crystal & space group & case & functional & remark & result & experiment \\
\hline
LaMnAs & P4/nmm & - & r2SCAN+D3(BJ) & doubtful & lowest Γ-point phonon frequency excluding acoustic modes (imaginary reported as negative) 83.08 cm⁻¹ & - \\
AgCdIrH$_6$ & F$\bar{4}$3m & constrained to the NaCdIrH$_6$ lattice & PET-MAD-S 1.6 (machine-learned potential) & - & lowest Γ-point phonon frequency excluding acoustic modes (imaginary reported as negative) -165.0 cm⁻¹ & - \\
MgCd$_2$F$_6$ & P$\bar{3}$1m & constrained to the MgZn$_2$F$_6$ lattice & r2SCAN meta-GGA & - & low-frequency dielectric constant 8.5 & - \\
BiRb2KF6 & R3 & - & DFT (PBEsol) & - & average ε$_∞$ 2.204; orientationally averaged refractive index in the long-wavelength limit 1.485; birefringence (n$_e$ − n$_o$) -0.012 & - \\
Ga$_5$AsSb$_4$ & Imm2 & - & PET-OMAD-S+D3(BJ) (machine-learned potential) & - & heat of formation -0.10 eV per atom & - \\
Ag2PAsO6 & P-1 & - & r2SCAN meta-GGA & doubtful & hole effective mass (harmonic mean over directions) 2.170 mₑ & - \\
FeCu4S4 & I-42m & +2% uniaxial strain along [001] & HSE06 hybrid DFT & - & net magnetic moment μ 0.44 Bohr magnetons per atom & - \\
InGa$_5$BAs$_7$ & R3m & +3% strain along [0001], no Poisson relaxation & DFT (PBEsol) & - & calculated E$_{gap}$ 0.00 eV & - \\
Ba$_2$N$_2$Br & C2/c & - & HSE06 hybrid DFT & - & elastic Debye temperature θ$_D$ 221.8 K & - \\
K$_2$Cd$_2$OSe$_2$ & C2/m & (010) in-plane biaxial strain of +1.5% & DFT (PBEsol) & - & atomic volume 25.4 Å3/atom & - \\
BaAs$_2$ & P2$_1$/m & - & DFT (PBEsol) & - & atomic volume 27.7 Å3/atom & BaAs2 (Pc): volume = 28.99 Å³/atom (diffraction) \\
Ta2NbRu & Fm-3m & - & r2SCAN meta-GGA & - & bulk modulus K 234 GPa & - \\
Cs$_2$CdGeS$_4$ & I$\bar{4}$ & - & SCAN & - & heat of formation -1.01 eV per atom & - \\
NbAu$_3$ & Pmmn & - & r2SCAN meta-GGA & - & lowest Γ-point phonon frequency excluding acoustic modes (imaginary reported as negative) 55.15 cm⁻¹ & - \\
Cu2HgSnSTe3 & Cm & at 1.5 GPa & DFT (PBEsol) & without LO-TO splitting & highest optical phonon frequency at Γ 300 cm⁻¹ & - \\
Sn$_2$CGe & P6$_3$mc & (10$\bar{1}$0) in-plane biaxial strain of -3.6% & DFT-LDA & - & lowest Γ-point phonon frequency excluding acoustic modes (imaginary reported as negative) 34.83 cm⁻¹ & - \\
InGa$_4$N$_5$ & I$\bar{4}$m2 & - & DFT (PBEsol) & - & bulk modulus K 176 GPa & - \\
Y$_2$Ta$_2$GeSi & P4mm & - & PET-OMat-S (machine-learned potential) & without LO-TO splitting & highest optical phonon frequency at Γ 295 cm⁻¹ & - \\
Al$_2$NP & Pmn2$_1$ & at a pressure of 3 GPa & r2SCAN meta-GGA & - & atomic volume 14.3 Å3/atom & - \\
Al$_3$InNP$_2$As & Pm & - & TPSS & doubtful: it includes the strain energy of another functional's geometry & heat of formation -0.46 eV per atom & - \\
Pt2AlGe & Pmc21 & - & HSE06 hybrid DFT & - & average DOS within approximately ±0.4 eV of the Fermi level 0.172 states/eV per atom; ω$_{max}$(Γ) of the simulation cell 358.5 cm⁻¹ & - \\
Sr$_2$OPo & P4/nmm & [001]–[110] shear strain: +3% & r2SCAN meta-GGA & - & low-frequency dielectric constant 13.0 & - \\
B19 VPt & - & - & HSE06 hybrid DFT & - & atomic volume 13.8 Å3/atom & VPt (P4/mmm): volume = 14.08 Å³/atom (diffraction) \\
TiMoCN & P31m & constrained to the HfMoCN lattice & DFT-LDA & - & average DOS within approximately ±0.4 eV of the Fermi level 0.493 states/eV per atom & - \\